Simulation summary

| Formula | Space group | Case | Theory | Remark | Result | lab value |
|---|---|---|---|---|---|---|
| BaSr3Ni4Si4 | I4mm | +2.25% biaxial strain in the (100) plane | PET-OMAD-S (machine-learned potential) | - | V/N 24.9 Å^3/atom | - |
| VTiC2 | P4/mmm, tetragonal | - | GGA-PBEsol | - | density of states within about 0.4 eV of the Fermi energy 0.411 states/eV per atom; Hill-averaged shear modulus GH 210.0 GPa; polycrystalline Young's modulus (Hill) 509.1 GPa; maximum zone-centre phonon frequency ω_max of the modelled cell 696.5 cm⁻¹; alloy formation enthalpy from the Fm-3m parent compounds TiC and VC 11.48 meV/atom; isotropic Poisson ratio (VRH) 0.212 | - |
| ZnCd3S3Se | R3m, rhombohedral | - | PET-OMat-S (machine-learned potential) | - | softest optical mode frequency at q = 0 (negative if unstable) 51.23 cm⁻¹; mean κ_lat (T = 300 K) 8.252 W/(m K); lattice thermal conductivity perpendicular to the c axis at room temperature 7.888 W/(m K); phonon thermal conductivity along the c-axis at room temperature 8.979 W/(m K); isotopically pure lattice thermal conductivity κ_pure at room temperature, averaged over x, y and z 8.440 W/(m K) | - |
| In2YbSb2 | P-3m1, trigonal | - | GGA-PBEsol | - | density of states within about 0.2 eV of the Fermi energy 1.241 states/eV per atom | - |
| In4PAsSb2 | Pmm2, orthorhombic | +1% (001) biaxial strain | optPBE-vdW | - | strain-induced change in total energy 1.184 meV/atom; average of the two in-plane principal stresses (tension taken as positive) 0.578 GPa | - |
| Al2In5P4As3 | R3m, rhombohedral | biaxially strained by +2.4% in the (0001) plane, cell otherwise fixed | HSE06 | - | nearest-neighbor distance averaged over all atoms 2.538 Å; shortest bond length from As to its first coordination sphere 2.467 Å; maximum first-shell As–neighbour separation r_max 2.670 Å | - |
| SnPd8Ge | C2/m, monoclinic | - | HSE06 | - | V/N 16.6 Å^3/atom | - |
| α-PbO2-type germanium dioxide | - | - | AM05 | - | calculated band gap Eg 2.15 eV | GeO2 (rutile, P42/mnm): band gap = 4.68 eV (10 K, optical absorption) |
| Cu3La2Ge | Pmm2, orthorhombic | - | LDA | - | V/N 20.4 Å^3/atom | - |
| Pd4Nb | I4/m, tetragonal | - | HSE06 | - | density of states within about 0.2 eV of the Fermi energy 0.516 states/eV per atom; Hill-averaged shear modulus GH 69.36 GPa; polycrystalline Young's modulus (Hill) 186.7 GPa; C11 272.1 GPa; C12 145.4 GPa; C13 181.3 GPa | - |
| rock-salt ScN | Fm-3m | -1.5% biaxial strain in the (110) plane | HSE06 | without LO-TO splitting | highest optical phonon frequency at Γ 357 cm⁻¹ | ScN (Fm-3m): highest zone-centre phonon = 340.7 cm⁻¹ (film, spectroscopic ellipsometry) |
| potassium hexafluorotantalate | Fm-3m, cubic | cell parameters taken from TlTaF6 | GGA-PBEsol | - | low-frequency dielectric constant 4.2 | - |
| Zr2ZnGa5 | Cmmm | - | HISS+SOC | - | calculated band gap Eg 0.00 eV | - |
| AuAgTi | I4mm, tetragonal | cell parameters taken from TiPtAu | r²SCAN | - | density of states within about 0.2 eV of the Fermi energy 0.426 states/eV per atom; average Fermi velocity 3.676 10⁵ m/s; spin polarization around the Fermi energy 41.57 %; largest single-site spin moment (m_max) 0.458 Bohr magnetons | - |
| Au2AgLa | I4/mmm, tetragonal | - | GGA-PBEsol | - | density of states within about 0.2 eV of the Fermi energy 0.430 states/eV per atom; average Fermi velocity 6.753 10⁵ m/s | - |
| AgNaLa2Ba2S6 | Amm2, orthorhombic | - | PBE0 | - | maximum zone-centre phonon frequency ω_max of the modelled cell 308.1 cm⁻¹ | - |
| In4P2AsSb | P3m1, trigonal | -3% (0001) biaxial strain | r²SCAN | - | V/N 27.4 Å^3/atom | - |
| TaAs2 | C2/m | - | r²SCAN | - | bulk modulus 144 GPa | - |
| Pt3SeS5 | P3m1 | - | rVV10 | - | V/N 19.6 Å^3/atom | - |
| CdIr2Y2 | Immm, orthorhombic | - | PET-OMat-S (machine-learned potential) | - | heat of formation -0.71 eV atom⁻¹ | - |
| AuCrHf2C | P4/mmm, tetragonal | pressurized to 4 GPa | SevenNet-0 (machine-learned potential) | without LO-TO splitting | highest optical phonon frequency at Γ 721 cm⁻¹ | - |
| CoNiCu2 | P4/mmm, tetragonal | - | GGA-PBEsol | - | V/N 10.9 Å^3/atom | - |
| GaMg2Si | Amm2, orthorhombic | - | TM | doubtful: the cell isn't fully relaxed | density of states within about 0.2 eV of the Fermi energy 0.217 states/eV per atom; average Fermi velocity 8.335 10⁵ m/s | - |
| ZnCu2Ni | P4/mmm, tetragonal | - | optB86b-vdW | - | heat of formation -0.13 eV atom⁻¹ | - |
| Ti3TaC2N2 | P4/mmm, tetragonal | - | GFN1-xTB (tight binding) | - | V/N 8.9 Å^3/atom | - |
| PtGe2 | Fm-3m | - | GGA-PBEsol | - | density of states within about 0.2 eV of the Fermi energy 0.449 states/eV per atom; average Fermi velocity 7.246 10⁵ m/s; Hill-averaged shear modulus GH 14.45 GPa; polycrystalline Young's modulus (Hill) 41.81 GPa; C11 156.0 GPa; C12 118.7 GPa | - |
| AlCuPt2 | Pmmm, orthorhombic | - | r²SCAN | - | density of states within about 0.2 eV of the Fermi energy 0.223 states/eV per atom; average Fermi velocity 8.927 10⁵ m/s; Hill-averaged shear modulus GH 81.35 GPa; polycrystalline Young's modulus (Hill) 217.0 GPa; isotropic Poisson ratio (VRH) 0.333; longitudinal acoustic velocity (polycrystalline average) 4.738 km s⁻¹ | - |
| Al4Ga3P3As4 | R3m, rhombohedral | - | PET-OMAD-S (machine-learned potential) | - | heat of formation -0.42 eV atom⁻¹ | - |
| Hg4Te3Se | Pm, monoclinic | - | PET-OMat-S+D3(BJ) (machine-learned potential) | - | V/N 30.9 Å^3/atom | - |
| AuLa2Si3 | P-6m2, hexagonal | - | r²SCAN | - | density of states within about 0.2 eV of the Fermi energy 0.521 states/eV per atom; direction-averaged ωp 3.921 eV; Drude ħω_p (ab-plane component) 4.615 eV; c-axis Drude plasma frequency 1.881 eV; (ρλ)_avg over directions 18.12 10⁻¹⁶ Ω m²; basal-plane ρλ 13.52 10⁻¹⁶ Ω m² | - |
| Hf4InPC2 | P-6m2 | - | r²SCAN | - | heat of formation -1.04 eV atom⁻¹ | - |
| Pb2Ge3C | Cm, monoclinic | pressurized to 6 GPa | HSE06 | - | V/N 22.0 Å^3/atom | - |